- CoCuC2 (space group Amm2), at 4.5 GPa: DFT-PBE (remark: doubtful: the run may have ended in a false, metastable or unconverged electronic or spin state) lattice constant a 2.512 Å, unit-cell edge length b 3.745 Å, c lattice constant 7.060 Å, ρ_calc 7.327 g/cm^3, mean distance to the closest neighbouring atom 1.719 Å, shortest C nearest-neighbour distance 1.468 Å
- PbSnHfTiO6 (space group F-43m), at 3 GPa: DFT-PBE mean atomic volume 13 Å3/atom
- InGaPSb (space group Pmm2): DFT-HSE06 (remark: doubtful: the step to a band edge, which was taken from another method's bands, may not hold here) calculated energy gap 0.0 eV
- Sc3AlN4 (space group R-3m): HSEsol calculated E_g^dir 2.602 eV
- cubic perovskite barium titanate: GW (G0W0 from PBE) calculated E_g^dir 3.169 eV; vs observed: band gap 3.41 eV (thermal gap from high-temperature equilibrium conductivity (above 600 C), conductivity minimum vs PO2)
- NiIrCu (space group I4mm), at 3 GPa: DFT-r2SCAN average DOS within approximately ±0.2 eV of the Fermi level 1.225 states/eV per atom, ⟨v_F⟩ 2.758 10⁵ m/s
- Ba2PbSn3O9 (space group P4/mmm): SevenNet-0 (machine-learned potential) (remark: without LO-TO splitting) highest Γ-point phonon frequency 682 cm⁻¹
- tetragonal germanium disulfide (space group I-42d): SevenNet-l3i5 (machine-learned potential) (remark: without LO-TO splitting) highest Γ-point phonon frequency 370 cm⁻¹
- Sr2ZrSnO6 (space group P4/m), -1% biaxial strain in the (110) plane: GLLB-SC calculated E_g^dir 6.575 eV
- Ca4P2O (space group I4/mmm), +0.75% biaxial strain in the (110) plane: PET-OMAD-S (machine-learned potential) mean atomic volume 21 Å3/atom
- AlGaO3 (space group R3c): PET-OMat-S (machine-learned potential) mean atomic volume 9 Å3/atom
- Sn2ZrMo2S10 (space group P-3m1): rVV10 net spin moment 0.0 μB per atom
- wurtzite AlP (space group P63mc): DFT-PBEsol calculated energy gap 1.8 eV; vs observed: AlP (F-43m): band gap 2.45 eV (300 K)
- HfMo2N3 (space group P63/mmc), +3% biaxial strain in the (11-20) plane: DFT-r2SCAN c lattice constant 17.72 Å, ρ_calc 10.38 g/cm^3, mean distance to the closest neighbouring atom 2.233 Å, shortest Hf nearest-neighbour distance 2.279 Å, maximum first-shell bond length around hafnium 2.298 Å, lattice strain Δd/d_0 of the (11-20) planes -1.972 %
- GeSiO4 (space group Fmmm), at 16 GPa: HSE06@PBE calculated E_g^dir 6.602 eV
- MoWTe4, two-dimensional (2D) nanosheet: DFT-r2SCAN ionization energy 4.9 eV
- HfSnS4, sheet: DFT-PBE CBM depth below vacuum 6.3 eV
- TiMo2ReS8 (space group P3m1): PBE+D3(BJ) (remark: doubtful) average DOS within approximately ±0.4 eV of the Fermi level 0.297 states/eV per atom, spin polarization P close to the Fermi level 18.29 %
- SrSe (strontium selenide) (space group Fm-3m), on the lattice of SrTe: GW (G0W0 from PBE) calculated E_g^dir 3.335 eV; vs observed: unstrained SrSe (NaCl type, Fm-3m): smallest direct gap 4.47 eV (single crystal, 2 K, direct gap at X point)
- Be15Ta6Ni8 (space group Fm-3m): DFT-PBE maximum atom-resolved spin moment 0.000 μB
- Sn2Pb2SeTe3 (space group Pm): HSE06@PBE calculated energy gap 0.7 eV
- PbCdSSe (space group R3m): BLYP (remark: without LO-TO splitting) highest Γ-point phonon frequency 274 cm⁻¹
- zinc-blende gallium nitride (space group F-43m): DFT-PBEsol lattice constant a 4.498 Å, ρ_calc 6.109 g/cm^3, mean distance to the closest neighbouring atom 1.948 Å; vs observed: a = 4.52 Å (3C, 298 K), density 6.095 g/cm³ (zincblende)
- GaTaTe4 (space group P2/m): DFT-HSE06 calculated energy gap 0.0 eV
- RbCl (space group Pm-3m), +1% biaxial strain in the (111) plane: GW (G0W0 from PBE) calculated E_g^dir 7.577 eV; vs observed: unstrained RbCl (NaCl type, Fm-3m): band gap 8.2 eV
- Li3BiSe3 (space group R3c): PET-MAD-S 1.6+D3(BJ) (machine-learned potential) C44 16.36 GPa
- Na3Y3Se5S (space group Cm): PBE0@PBE calculated energy gap 3.6 eV
- GeSb2Te4 (GST124) (space group I-4m2): MACE-MPA-0 (machine-learned potential) mean atomic volume 32 Å3/atom
- TaNb5AsP5 (space group Cm), +2.25% shear strain between [001] and [010]: rSCAN average DOS within approximately ±0.4 eV of the Fermi level 0.226 states/eV per atom
- Na4LiCoO4 (space group Pmn21): PBE+U mean atomic volume 13 Å3/atom
- K4BeP2 (space group R-3m): SevenNet-l3i5 (machine-learned potential) mean atomic volume 32 Å3/atom; vs observed: volume 32.36 Å³/atom (diffraction)
- Fe3Co5 (space group Pmm2), +1.6% biaxial strain in the (010) plane: DFT-PBEsol (remark: doubtful) maximum first-shell bond length around cobalt 2.493 Å, lattice strain Δd/d_0 of the (010) planes -0.351 %